orthorhombic Cd2SnO4, neutral O vacancy defect (5-fold site), 28-atom cell, from the pure elements by r²SCAN+D3(BJ)-ATM -> defect formation enthalpy ΔHf 3.96 eV
Ba4N2FBr [R-3m, No. 166], P atom occupying a N lattice site, 1 in 8 by r²SCAN-L -> calculated maximum gap around the Fermi energy 1.047 eV, calculated gap between the highest occupied and lowest unoccupied levels 1.047 eV
CaIr2B2 [Fddd, No. 70], (010) surface, 4.6 Å film by vdW-DF-cx (remark: doubtful) -> near-Fermi-level density of states (DOS, window half-width ≈ 0.2 eV) 0.359 states/eV per atom
A15 Ti3Pt, Zn atom occupying a Pt lattice site, 1 in 8 by r²SCAN+D3(BJ)+SOC -> near-Fermi-level density of states (DOS, window half-width ≈ 0.4 eV) 1.114 states/eV per atom
TaW4Ir5 [P4/mmm, No. 123], (110) surface, 3.9 Å film by HSE06 -> near-Fermi-level density of states (DOS, window half-width ≈ 0.2 eV) 0.629 states/eV per atom
CrGaSe3 [P21/m, No. 11], sheet, 1 layer by rVV10 -> hole effective mass (harmonic mean over directions) 0.610 m_e, largest single-site spin moment (m_max) 2.930 Bohr magnetons
MgPb4S5 [C2/m], Al substituting for Pb (site 1 of 2), 1 in 12 by HSE06 -> calculated maximum gap around the Fermi energy 1.057 eV, calculated gap between the highest occupied and lowest unoccupied levels 0.000 eV
Ti2IrGe2 [C2/m], (001) surface, 8.4 Å film by r²SCAN+SOC (remark: doubtful: it includes the strain energy of another functional's geometry) -> surface energy σ 1.38 J/m2
Chevrel phase CaMo6S8, Te atom occupying a S lattice site (next to 1 Ca and 3 Mo), 1 in 16 by SG4 (remark: doubtful: the average over energy may be far from the value at the Fermi level itself, and can even change the other way) -> near-Fermi-level density of states (DOS, window half-width ≈ 0.4 eV) 0.487 states/eV per atom
CrMn2SbO6 [P21/c] by r²SCAN+rVV10 (remark: not the ground state) -> largest single-site spin moment (m_max) 4.355 Bohr magnetons [lab value: ordered moment = 4.8 μB (for Mn, 2 K, neutron powder diffraction)]
NbW3Se5Te3 [P3m1, No. 156], P atom occupying a Se lattice site (site 3 of 5), 1 in 15 by HSE06 (remark: doubtful: it includes the strain energy of another functional's geometry) -> substitutional energy 1.35 eV
Ta2Al [I4/mcm], (101) surface, 17.8 Å film by r²SCAN -> mean nearest-neighbor separation 2.649 Å, height difference between the highest and lowest nuclei in the film 16.43 Å, minimum interatomic distance 2.552 Å
CdI2-type SiS2 [P-3m1, No. 164], Ir atom occupying a Si lattice site, 1 in 9 by DD-r²SCANH -> calculated maximum gap around the Fermi energy 1.763 eV, calculated gap between the highest occupied and lowest unoccupied levels 0.408 eV, net spin magnetic moment per cell 1 Bohr magnetons, largest single-site spin moment (m_max) 0.524 Bohr magnetons
Ni6InSb [P-6m2, No. 187], neutral Ni vacancy defect (site 1 of 2), 24-atom cell by PBEsol+DMFT -> highest long-lived on-site d-electron moment in the paramagnetic (PM) phase 0.117 Bohr magnetons, maximum instantaneous local moment of a d shell 0.992 Bohr magnetons
SnGeO4 [C2/m] by rigid-ion Morse (force field) -> volume per atom 13.2 Å^3/atom
V7Ru5 [Cmmm] by r²SCAN -> volume per atom 13.2 Å^3/atom
K2MnCl4Br2 [I4/mmm, No. 139] by PBEsol -> heat of formation -1.40 eV/atom
MgO [Fm-3m], Ga substituting for Mg, 3.7% Ga by PBEsol (remark: doubtful) -> net spin magnetic moment per cell 0.926 Bohr magnetons, largest single-site spin moment (m_max) 0.199 Bohr magnetons
CaIrNiP2 [I-4m2], (100) surface, 9.9 Å film by r²SCAN+rVV10 -> surface energy σ 1.29 J/m2
Rb2AuCl [R-3m, No. 166], neutral Cl vacancy defect, 28-atom cell, from the pure elements by MACE-MPA-0 (machine-learned potential) -> defect formation enthalpy ΔHf 4.20 eV
Ga3AlAs2Sb2 [Pm, No. 6], neutral native Sb interstitial, 32-atom cell by r²SCAN -> maximum host-atom displacement 1.987 Å
HfTiSe3Te [P21/m, No. 11], Ta atom occupying a Ti lattice site, 1 in 4 by vdW-DF-cx -> near-Fermi-level density of states (DOS, window half-width ≈ 0.4 eV) 0.448 states/eV per atom
SmOF [Pnma, No. 62], (001) surface, 10.2 Å film by PBEsol -> vacuum work function 4.49 eV
GeGa2O4 [Ama2] by r²SCAN -> calculated maximum gap around the Fermi energy 3.864 eV, calculated gap between the highest occupied and lowest unoccupied levels 3.864 eV
AuIn [Cmcm, No. 63] by PET-OMat-S (machine-learned potential) -> heat of formation -0.24 eV/atom [lab value: AuIn (phase not stated): formation enthalpy = -10.8 kcal/mol (298.15 K)]
ZrVMn4 [F-43m, No. 216], neutral vanadium antisite on the Mn site, 24-atom cell by PBEsol -> near-Fermi-level density of states (DOS, window half-width ≈ 0.4 eV) 1.433 states/eV per atom, spin polarization near the Fermi level 7.02 %, net spin magnetic moment per cell 6.56 Bohr magnetons, largest single-site spin moment (m_max) 0.561 Bohr magnetons
SrPt2B [P3212], N substituting for B, 1 in 9 by r²SCAN -> substitutional energy 1.56 eV
CoIn [P6/mmm, No. 191], Ga atom occupying an In lattice site (site 2 of 2), 1 in 18 by MACE-MPA-0 (machine-learned potential) -> substitutional energy -0.46 eV
Mg2SiO4 [Fddd, No. 70], (010) surface, 4.7 Å film by r²SCAN -> electron affinity (EA) 3.28 eV
NiF3 [R-3], (11-20) surface, 7.2 Å film by r²SCAN -> ionization potential (IP) 8.79 eV
Rb2MgFeH6 [P-3m1, No. 164], (11-20) surface, 9.0 Å film by v2-sregTM -> electron affinity (EA) 2.04 eV
Ba2F2BrI [P4mm, No. 99], neutral native F interstitial, 24-atom cell by HSE06 -> calculated maximum gap around the Fermi energy 4.275 eV, calculated gap between the highest occupied and lowest unoccupied levels 0.000 eV